Computed values

Compound & Space group & Case & Theory & Volume per atom [Å³/atom] & experiment \\
\hline
AgTaO₃ & C2/m & +0.8% biaxial strain in the (010) plane & PET-OMAD-S (machine-learned potential) & 14.5 & unstrained AgTaO3 (R3c): volume = 12.10 Å³/atom (diffraction) \\